First-principles data

formula & symmetry & case & measured & method & remark & result \\
\hline
layered perovskite caesium antimony bromide & - & +2% [1$\bar{1}$00] uniaxial strain, lateral dimensions fixed & - & PBE & doubtful & min. Cs–1NN distance 4.041 angstrom \\
Sr$_3$HfTiO$_7$ & I4mm & - & - & r²SCAN & doubtful: it includes the strain energy of another functional's geometry & E$_{form}$ -3.51 eV/atom \\
Zr$_2$TiGeO$_8$ & Cm & +2% (100) biaxial strain & - & LDA & - & cell volume per atom 13.1 A^3/atom \\
PtNi$_3$Si$_4$ & Pmc2$_1$ & -3% (001) biaxial strain & - & PBE & - & cell volume per atom 12.6 A^3/atom \\
PtRuNi$_2$Si$_4$ & Pm & +1.6% (001) biaxial strain & - & LDA & - & density of states within about 0.2 eV of the Fermi energy 0.322 states/eV per atom; energy relative to the unstrained structure 6.214 meV/atom; average in-plane stress (tensile positive) 4.795 GPa \\
PbSb2O6-type calcium metaantimonate & - & - & - & PBEsol & - & total (electronic + ionic) dielectric constant 9.5 \\
FeNi$_2$O$_4$ & Fd$\bar{3}$m & +0.8% (001) biaxial strain & - & PBEsol & doubtful & density of states within about 0.4 eV of the Fermi energy 0.818 states/eV per atom \\
boron monoarsenide (BAs) & - & 2D sheet & - & RPBE & - & IP 4.85 eV \\
MgCd$_4$Se$_2$Te$_3$ & I$\bar{4}$m2 & ε_[110] = -0.75%, uniaxial & - & PBEsol & - & orientationally averaged effective hole mass (harmonic average) 0.220 mₑ; energy relative to the unstrained structure 0.159 meV/atom; stress along the uniaxial loading direction (positive for tension) -0.190 GPa \\
ThTe2I2 & - & sheet & - & PET-OMat-S (machine-learned potential) & - & lowest zone-center optical phonon frequency (negative if imaginary) 27.23 cm^-1 \\
Sc$_6$GaN$_7$ & Immm & +0.5% (001) biaxial strain & - & PBEsol & - & energy relative to the unstrained structure 0.741 meV/atom; average in-plane stress (tensile positive) 2.377 GPa \\
CdMg$_4$S$_3$Se$_2$ & R3m & - & - & PBEsol & - & calculated E$_{gap}$ 2.06 eV \\
ordered Sc$_{0.25}$Al$_{0.75}$N & Cm & +1% (100) biaxial strain & - & PBE & - & orientationally averaged effective hole mass (harmonic average) 2.704 mₑ; energy relative to the unstrained structure 2.160 meV/atom; average in-plane stress (tensile positive) 3.057 GPa \\
Ge3Hf3N8 & Pm & - & - & mBJ & - & electron effective mass 0.36 mₑ \\
tin(II) selenide (SnSe) & - & 2D sheet & - & HSE06@PBE & - & calculated E$_{gap}$ 1.11 eV \\
PdInSn$_2$ & P$\bar{3}$m1 & - & - & PET-OMat-S (machine-learned potential) & without LO-TO splitting & top zone-centre optical mode 176 cm^-1 \\
ordered ZnS$_{0.8}$Se$_{0.2}$ & R3m & -2.25% [11$\bar{2}$0] uniaxial strain, lateral dimensions fixed & - & PET-OMAD-S (machine-learned potential) & - & energy relative to the unstrained structure 3.846 meV/atom; stress along the uniaxial loading direction (positive for tension) -2.809 GPa \\
lithium orthoantimonate (Li$_3$SbO$_4$) & I4/mmm & +2.4% (001) biaxial strain & - & PBEsol & without LO-TO splitting & top zone-centre optical mode 712 cm^-1 \\
Ru2Co2Cu3Al7 & P4mm & at 12 GPa & - & PBE & - & cell volume per atom 12.1 A^3/atom \\
MgPbBi$_2$ & P4/mmm & +2.4% (001) biaxial strain, out-of-plane dimension fixed & - & PBEsol & - & density of states within about 0.2 eV of the Fermi energy 0.510 states/eV per atom; average Fermi velocity 8.766 10⁵ m/s; average in-plane stress (tensile positive) 2.154 GPa \\
PtSTe & - & sheet & - & WC & doubtful & vacuum work function 4.12 eV \\
CoPtCu$_2$ & P4mm & - & - & EAM (force field) & without LO-TO splitting & top zone-centre optical mode 275 cm^-1 \\
MnFe2Al & I4/mmm & - & MnFe2Al (Fm-3m): saturation moment per atom 0.3425 μB (2 K, spontaneous magnetization) & PBE & - & net spin moment 0.00 μB/atom \\
Sc$_2$InGaS$_6$ & P$\bar{3}$m1 & - & - & MACE-MPA-0+D3(BJ) (machine-learned potential) & - & C$_{11}$ 92.65 GPa; C$_{12}$ 106.4 GPa; C$_{13}$ 32.20 GPa; C$_{33}$ 139.6 GPa; C$_{44}$ 23.49 GPa \\